Calculated properties

ZnMnF<sub>4</sub> (No. 30) by r2SCAN (remark: not the ground state) → volume 12.1 Å³/atom
Zr2V4Mo2Si3Ge (C2) by PET-OMAD-S (machine-learned potential) → formation energy -0.42 eV/atom
PbAg<sub>2</sub>CaSSe<sub>3</sub> (No. 1), at 1.5 GPa by PBEsol → density of states within about 0.2 eV of the Fermi level 0.475 states/eV per atom
SrBaGeS<sub>4</sub> (No. 11) by HSE06 → lattice constant a 6.813 Å, lattice constant b 6.791 Å, lattice constant c 8.556 Å, density 3.759 g/cm³, mean distance to the nearest neighbour 2.456 Å, β of the conventional cell 108.1 °
Ta2Mo9 (C2/m) by PBEsol → formation energy -0.10 eV/atom
Mg<sub>2</sub>TeCl<sub>2</sub> (No. 164) by r2SCAN+D3(BJ) → bulk modulus 30 GPa
Sn<sub>2</sub>ScLa<sub>2</sub> (No. 71) by SevenNet-l3i5 (machine-learned potential) → bulk modulus 51 GPa
Sn<sub>2</sub>Ag<sub>2</sub>Ca (No. 139) by r2SCAN → theoretical band gap 0.00 eV
C4H5IN2O (P-1), -4.5% biaxial strain in the (010) plane by r2SCAN+D3(BJ) → volume 11.1 Å³/atom; vs observed: unstrained C4H5IN2O (P-1): volume = 12.42 Å³/atom (296 K, diffraction)
Cu<sub>3</sub>Ag<sub>4</sub>Co (No. 156) by PBEsol → lattice constant a 2.721 Å, lattice constant c 17.56 Å, density 10.04 g/cm³, mean distance to the nearest neighbour 2.646 Å
Al<sub>4</sub>Co<sub>3</sub> (No. 139), under biaxial strain of +1.5% in the (001) plane by rVV10 → volume 12.9 Å³/atom
Zr3TiO8 (I-42m), +0.8% biaxial strain in the (001) plane by HSE06 (remark: doubtful) → hole mass (harmonic mean over directions) 1.659 m_e